When Zr3MnO [Pm-3m] (-2% uniaxial strain along [110]) is calculated with r²SCAN, the magnetic moment per atom is 0.55 μB/atom.

When ZnAsS3 [C2/m] is calculated with optB86b-vdW, the directionally averaged hole effective mass (harmonic mean) is 0.670 m_e.

When AsKP₂Zn₄ [P4/mmm] is calculated with r²SCAN+rVV10, the directionally averaged hole effective mass (harmonic mean) is 0.566 m_e.

We ran WC on AuBaGe₃ [I4mm] and found that its DOS within ~0.2 eV of EF is 0.254 states/eV per atom.

We ran HSE06 on molybdenum diphosphide [C2/m] (remark: doubtful: it includes the strain energy of another functional's geometry) and found that its enthalpy of formation is -0.57 eV per atom.

When Ga₂MnTi [P4/mmm] is calculated with PBEsol, the DOS within ~0.4 eV of EF is 0.662 states/eV per atom, the spin polarization near the Fermi level is -4.30 %, the maximum zone-centre vibrational frequency of the computational cell is 309.6 cm-1 and the largest local spin magnetic moment μ_spin is 2.458 μB.

When GeMn₂ [P6₃/mmc] is calculated with PET-OMat-S (machine-learned potential), the lowest zone-center optical phonon frequency (negative if imaginary) is 56.42 cm-1.

We ran GW (G₀W₀@HSE06) on Ag₃AuSe₂ [R3̄c] and found that its calculated direct band gap is 1.445 eV. In experiments on Ag3AuSe2 (I4132), the band gap is 0.9 eV (powder, diffuse reflectance).

When S₂Sc₂Te [Immm] (ε_biax = +3% in the (100) plane) is calculated with LDA, the E(ε) − E(0) is 16.20 meV/atom and the half-trace of the in-plane stress tensor (compression negative) is 3.631 GPa.

We ran r²SCAN on Al₃As₂BP₂ [Pmm2] (remark: without LO-TO splitting) and found that its highest-frequency Γ mode without LO–TO splitting is 610 cm-1.

We ran PBEsol on NiSnF6 [R-3] (-1% uniaxial strain along [0001]) and found that its cell volume per atom is 13.1 Å3/atom. Measurements on unstrained NiSnF6 (R-3) find a volume of 13.18 Å³/atom (diffraction).

We ran LDA on CGe₆Si [R3m] (under uniaxial strain of +0.5% in the [0001] direction) and found that its DOS within ~0.2 eV of EF is 0.063 states/eV per atom, its E(ε) − E(0) is 0.283 meV/atom and its longitudinal stress in uniaxial tension (+) or compression (−) is 0.962 GPa.

When Au₂NiSc₃ [P4/mmm] is calculated with PBEsol, the ρ × λ parallel to the c axis is 10.94 10⁻¹⁶ Ω m².

When ordered Hf₀.₂₅Zr₀.₅Ti₀.₂₅O₂ [P4̄2m] (ε_biax = -0.5% in the (100) plane) is calculated with RS-DDH, the calculated direct band gap is 5.436 eV.

When ordered Sr₀.₅Ca₀.₅NbNO₂ [I4mm] is calculated with AM05 (remark: doubtful: the cell and its end members may not have kept one structure), the SrNbNO₂–CaNbNO₂ mixing energy (P4mm endmembers as reference) is 2.631 meV/atom.

We ran LDA on Pb₃S₂Se [P3̄m1] (remark: doubtful: the gap is so narrow that the bands may be inverted) and found that its directionally averaged hole effective mass (harmonic mean) is 0.090 m_e.

When Ag₂GeHgS₃Te [Cm] is calculated with HSE06, the calculated energy band gap is 0.83 eV.

When Hf2TiMnAl3 [P6mm] (+2% uniaxial strain along [11-20]) is calculated with PBEsol, the DOS within ~0.2 eV of EF is 0.766 states/eV per atom, the spin polarization near the Fermi level is 32.75 %, the largest local spin magnetic moment μ_spin is 1.605 μB, the E(ε) − E(0) is 3.651 meV/atom and the longitudinal stress in uniaxial tension (+) or compression (−) is 3.358 GPa.

We ran HSE06 on ordered Hg₀.₅Zn₀.₅Te [I4̄2d] (P = 3 GPa) and found that its volume strain εV is -5.763 %.

We ran PBEsol on Sr2CaNi3Si6 [C2/m] and found that its bulk modulus B is 88 GPa.

When zinc-blende mercury selenide [F4̄3m] (under uniaxial strain of -1% in the [111] direction) is calculated with Stillinger-Weber (force field), the cell volume per atom is 28.0 Å3/atom. As measured, unstrained HgSe (F-43m) has a volume of 28.07 Å³/atom (diffraction).

When ordered Mg₀.₄Hg₀.₂Cd₀.₄S [I4̄m2] (P = 1.5 GPa) is calculated with HSEsol, the calculated energy band gap is 2.07 eV.

We ran HISS on LiInSSe [I212121] (+1.5% uniaxial strain along [100]) and found that its calculated energy band gap is 3.32 eV.

We ran PET-OMat-S (machine-learned potential) on ordered SrAgP₀.₅As₀.₅ [P6̄m2] and found that its enthalpy of formation is -0.77 eV per atom.